1. cubic perovskite rubidium manganese trifluoride (Pm-3m): CHGNet 0.3.0 (machine-learned potential) volume per atom 15.9 Å^3/atom
2. InScO<sub>3</sub> (R32): PBE elastic stiffness coefficient c<sub>33</sub> 225.2 GPa, elastic stiffness coefficient c<sub>44</sub> 66.27 GPa, Poisson's ratio ν<sub>H</sub> in the Hill approximation 0.319, speed of sound (longitudinal, polycrystalline) 6.807 km s⁻¹, transverse sound velocity v<sub>t</sub> of the polycrystalline aggregate 3.507 km s⁻¹, Θ<sub>D</sub> (elastic) 501.8 K
3. cubic barium titanium oxide, +1% equibiaxial strain in (111): PBE volume per atom 13.3 Å^3/atom [observed: unstrained BaTiO3 (Pm-3m): volume = 12.86 Å³/atom (diffraction)]
4. AuSbTe2 (P3m1): PBEsol DOS near E<sub>F</sub> (about ±0.2 eV) 0.343 states/eV per atom